Computed values

NbFeSb half-Heusler
functional: hybrid DFT (HSE06)
magnetic moment per atom: 0.00 μB/atom

barium tin sulfide Ba8Sn4S15 in Pca21, #29
functional: r2SCAN+D4
E_f: -1.74 eV per atom

CsCl-type CsI in Pm-3m, #221
functional: DFT (PBEsol)
transverse optical phonon frequency at the Γ point: 58.2 cm-1
experiment: zone-centre TO phonon = 62 cm⁻¹ (infrared reflectivity oscillator fit)

CaTi2O4-type MgCr2O4
functional: vdW-DF-cx
calculated smallest direct gap: 1.48 eV
experiment: MgCr2O4 (Fd-3m): optical gap = 1.95 eV (nanostructure, diffuse reflectance)

mixed-valence perovskite CsAuBr3
functional: AM05
calculated smallest direct gap: 0.75 eV
experiment: band gap = 1.6 eV

tetragonal scheelite BiVO4 in I41/a
functional: r2SCANh
cell volume per atom: 12.6 Å³/atom
experiment: BiVO4 (Pbcn): volume = 13.44 Å³/atom (diffraction)

rock-salt TbN
functional: rev-vdW-DF2
bulk elastic modulus: 168 GPa
experiment: bulk modulus = 176 GPa (high-pressure X-ray powder diffraction to 43 GPa)

SrCu2O2 in I41/amd
functional: B3LYP
cell volume per atom: 15.5 Å³/atom

zircon-type LuVO4 in I41/amd
functional: DFT (PBE)
remark: the highest polar mode's
transverse optical phonon frequency at the Γ point: 795 cm-1

rock-salt SmTe in Fm-3m, 4f electrons in the valence
functional: PBE0
calculated bandgap: 1.06 eV
experiment: band gap = 0.63 eV (cubic, 4f-5d transition)

Cu3Au-type PtCu3
functional: HSE06+D3
E_f: -0.17 eV per atom
experiment: formation enthalpy = -43.19 kJ/mol (powder, direct synthesis calorimetry)

USi2 in I41/amd
functional: DFT (PBEsol)
remark: in its own antiferromagnetic order
magnetic moment per atom: 0.00 μB/atom

chalcopyrite AgGaTe2
functional: HSE06, corrected for spin-orbit coupling
calculated bandgap: 0.96 eV
experiment: band gap = 1.32 eV (chalcopyrite, 298 K, direct)

fluorite-type BaF2, at the r²SCAN equilibrium geometry
functional: r2SCAN with independent particles and HSE06's gap
electronic dielectric constant: 2.26
experiment: electronic permittivity = 2.09

wurtzite InN
functional: HSEsol
remark: the highest of several in any direction
longitudinal optical phonon frequency at the Γ point: 625 cm-1
experiment: zone-centre LO phonon = 586 cm⁻¹ (wurtzite, 300 K, A1, Raman scattering)

Mn-Ni compound MnNi in P4/mmm, #123
functional: optB86b-vdW
spin magnetic moment of Mn: 2.98 μ_B
spin magnetic moment of Ni: 0.00 μ_B
experiment: MnNi (ordered, alternate (001) Ni and Mn layers): ordered moment = 4 μB (for Mn, neutron diffraction)